First-principles data

Within MACE-MPA-0 (machine-learned potential), CrIr<sub>2</sub> (C2/m) is found to have a G<sub>Hill</sub> of 170.7 GPa, a Hill-averaged Young's modulus of 429.4 GPa, a Poisson's ratio ν<sub>H</sub> in the Hill approximation of 0.258, a polycrystalline longitudinal sound velocity of 5.409 km s⁻¹, a polycrystalline shear wave velocity of 3.090 km s⁻¹ and a Debye temperature from elastic wave velocities of 429.2 K. Pb<sub>3</sub>Sn<sub>3</sub>S<sub>2</sub>Te<sub>4</sub> (P4mm) was studied in WC (remark: doubtful: it includes the strain energy of another functional's geometry), where its E<sub>f</sub> equals -0.3 eV atom⁻¹. FeRu3 (Pmm2) was studied in RPA@r2SCAN, where its E<sub>f</sub> equals 0.1 eV atom⁻¹. As measured, WN (P-6m2) has a volume of 10.23 Å³/atom (diffraction). hexagonal WN (P-6m2) was studied in HSE03, where its mean atomic volume equals 10 Å3/atom. Within GGA-PBEsol, FeS<sub>2</sub>I (C2/m) ((001) plane strained biaxially by +4.5%) is found to have a density of states within about 0.4 eV of the Fermi energy of 0.870 states/eV per atom, a maximum spin magnetic moment on a single atom of 0.633 μ_B and an average in-plane stress (σ<sub>xx</sub> + σ<sub>yy</sub>)/2 (tensile > 0) of 6.349 GPa. Within PBEsol+SOC, ZrNbCoSi2 (I-4m2) is found to have a calculated E<sub>g</sub> of 0.0 eV. Within GGA-PBEsol, ErCoAlGa (Cmc2<sub>1</sub>) is found to have a mean atomic volume of 17 Å3/atom. KMg<sub>2</sub>F<sub>5</sub> (Immm) was studied in r²SCAN, where its theoretical density equals 3.309 g/cm^3, its mean nearest-neighbour (NN) spacing equals 2.097 Å, its unit-cell parameter a equals 3.162 Å, its length of lattice vector b equals 5.233 Å, its length of lattice vector c equals 11.08 Å and its average Mg-site bond length (7 nearest neighbors) equals 2.079 Å. In<sub>4</sub>Se<sub>5</sub>S<sub>3</sub> (Cm) (33% unlike-species pairs, Cm ordering) was studied in r²SCAN (remark: doubtful: it includes the strain energy of another functional's geometry), where its relative energy taking the Cm atomic ordering with 44% unlike-species pairs as zero equals -0.664 meV atom⁻¹. Within SevenNet-l3i5 (machine-learned potential), Ag7Al3 (C2/m) is found to have a bulk modulus B<sub>0</sub> of 90 GPa. Within GGA-PBEsol, MoFeIrPb (R3m) (keeping the MoFeIrGe lattice) is found to have a mean nearest-neighbour (NN) spacing of 2.595 Å and an average Pb-site bond length (8 nearest neighbors) of 2.599 Å. Co3MoRu3Ta (P-4m2, no. 115) was studied in r²SCAN, where its density of states within about 0.2 eV of the Fermi energy equals 0.843 states/eV per atom. Ba<sub>2</sub>ZnAsSb (Cmc2<sub>1</sub>) was studied in PET-OMAD-S (machine-learned potential), where its G<sub>Hill</sub> equals 18.49 GPa, its Hill-averaged Young's modulus equals 46.37 GPa, its Poisson's ratio ν<sub>H</sub> in the Hill approximation equals 0.254, its polycrystalline longitudinal sound velocity equals 3.236 km s⁻¹, its polycrystalline shear wave velocity equals 1.858 km s⁻¹ and its Debye temperature from elastic wave velocities equals 191.0 K. Within GGA-PBEsol, V<sub>2</sub>CSb (P6<sub>3</sub>/mmc) is found to have a frequency of the lowest Γ-point optical mode (negative values denote imaginary frequencies) of 74.27 cm^-1. Within GGA-PBEsol, Pb2MnMoO6 (I4/m) is found to have a density of states within about 0.2 eV of the Fermi energy of 0.266 states/eV per atom. Within r2SCAN+D3(BJ), NbTiMoS<sub>6</sub> (P3m1) ((0001) plane strained biaxially by +2%) is found to have an ε<sub>zz</sub> (z normal to the (0001) plane) of -0.787 %. Within GGA-PBEsol, BaYPdNiO<sub>5</sub> (P4mm) is found to have a mean atomic volume of 13 Å3/atom. Within HSE, RhCo<sub>3</sub>Ni<sub>2</sub>Ga<sub>6</sub> (I4/mmm) (keeping the RhCo<sub>3</sub>Ni<sub>2</sub>Al<sub>6</sub> lattice) (remark: doubtful) is found to have a maximum spin magnetic moment on a single atom of 1.582 μ_B. Hf<sub>2</sub>MoS<sub>6</sub> (R-3) (under an applied pressure of 2 GPa) was studied in r2SCAN+D3(BJ), where its spectral reflectance at 589 nm equals 37.59 %, its n(589 nm) equals 3.731, its n(193 nm) equals 2.239 and its k at 193 nm equals 1.662. Within r²SCAN, PdAg (Fd-3m) is found to have a mean atomic volume of 16 Å3/atom. Within GGA-PBEsol, Au2CoSn (F-43m) is found to have a net spin moment of 0.3 μ_B/atom. Y<sub>2</sub>TiCoSi<sub>2</sub> (P-4m2) was studied in HSE (remark: doubtful: it includes the strain energy of another functional's geometry), where its E<sub>f</sub> equals -0.7 eV atom⁻¹. Mg4S2I3Br (Cm) (on the lattice of Mg4Se2I3Br) was studied in rVV10, where its bulk modulus B<sub>0</sub> equals 19 GPa. Within DFT-LDA, CaZnGa<sub>3</sub> (I-4m2) is found to have an E<sub>f</sub> of -0.4 eV atom⁻¹. Within MACE-MPA-0+D3(BJ) (machine-learned potential), Cd<sub>2</sub>Hg<sub>2</sub>STe<sub>3</sub> (P3m1) is found to have an E<sub>f</sub> of -0.2 eV atom⁻¹. Ti3Co2PtSi3 (Cm) was studied in EV93, where its density of states within about 0.2 eV of the Fermi energy equals 0.695 states/eV per atom. Within HSE, Ca<sub>2</sub>SeF<sub>2</sub> (P-3m1) is found to have a c<sub>33</sub> of 125.6 GPa, a c<sub>44</sub> of 44.02 GPa, a Poisson's ratio ν<sub>H</sub> in the Hill approximation of 0.256, a polycrystalline longitudinal sound velocity of 5.596 km s⁻¹, a polycrystalline shear wave velocity of 3.207 km s⁻¹ and a Debye temperature from elastic wave velocities of 400.1 K. Within r2SCAN+rVV10, PbZnSSe (R3m) (under an applied pressure of 0.5 GPa) is found to have a calculated E<sub>g</sub>^dir of 1.229 eV. VSn2O6 (P42/mnm) was studied in r²SCAN (remark: not the ground state), where its net spin moment equals 0.1 μ_B/atom. K<sub>2</sub>SrPbI<sub>6</sub> (Fm-3m) (keeping the K<sub>2</sub>CaPbI<sub>6</sub> lattice) was studied in MS-B86bl, where its hole eff. mass (directional harmonic avg.) equals 0.780 m₀. Zr<sub>2</sub>S<sub>3</sub>Se (Fmm2) (under an applied pressure of 4 GPa) was studied in r2SCAN+D3(BJ), where its density of states within about 0.2 eV of the Fermi energy equals 0.354 states/eV per atom. Measurements on ZnMoO4 (P-1) find a formation enthalpy of -1139.7 kJ/mol. ZnMoO<sub>4</sub> (P2/c) was studied in RPA@r2SCAN, where its E<sub>f</sub> equals -1.9 eV atom⁻¹.